DFT results

At the HSE06 level, Hf on Al's site next to S on N's site in wurtzite AlN (P63mc) shows a binding energy (positive if they attract) (Hf_Al(+1) + S_N(+1) → Hf_Al–S_N(+2)) of -0.77 eV, a binding energy (positive if they attract) (Hf_Al(0) + S_N(+1) → Hf_Al–S_N(+1)) of 0.36 eV and a binding energy (positive if they attract) (Hf_Al(0) + S_N(0) → Hf_Al–S_N(0)) of 1.05 eV.
According to r2SCAN, the (10-11) Co<sub>2</sub>AuGe<sub>4</sub> surface (R-3m, No. 166) (top layer Ge, then Ge and Co) has a work function of 4.70 eV.
According to r²SCAN+rVV10 with HSE06 band edges, a substitutional zinc impurity at the copper site (Zn<sub>Cu</sub>) in copper(I) dicyanamide (CuC<sub>2</sub>N<sub>3</sub>) (Cmcm, No. 63) has a zero phonon line (hole capture at charge 0) of 2.44 eV, a relaxation energy (hole capture at charge 0) of 0.82 eV, a mean phonon energy (hole capture at charge 0) of 48 meV, a classical barrier to nonradiative capture (hole capture at charge 0) of 0.79 eV, an emission peak if radiative (hole capture at charge 0) of 1.61 eV and an emission width at 300 K (hole capture at charge 0) of 0.55 eV.
According to HSE06 on a learned potential's paths, Na migration by the interstitial mechanism in NaGaCl4 (P212121) (charge: 1, path: the easiest) has a migration barrier of 0.15 eV.
According to r²SCAN with HSE06 band edges, interstitial H in Sr4Cu2O7 (P21/c) (in equilibrium with the phases into which the crystal would decompose) has a formation energy with Fermi level at valence band top (charge +1) of -0.52 eV, a formation energy with Fermi level at valence band top (charge 0) of 0.99 eV and a formation energy with Fermi level at valence band top (charge -1) of 3.85 eV.
According to HSE06, the (100) α-tin(II) selenide surface (top layer Sn, then Se, from the bulk band edges) has an electron affinity of 3.65 eV. Measurements on the (100) surface of SnSe (Pnma) find an electron affinity of 4.03 eV (orthorhombic (GeS-type, Pnma), (100) face, photoemission plus optical absorption).
At the r2SCAN level, the (21-34) La<sub>6</sub>SbO<sub>12</sub> surface (R-3, No. 148) (top layer 2 O, then La<sub>6</sub>SbO<sub>8</sub>) shows a surface energy of 0.88 J/m2.
At the r2SCAN level, the (100) MgV<sub>6</sub>O<sub>15</sub> surface (Cm, No. 8) (top layer O, then O and O) shows a work function of 6.40 eV.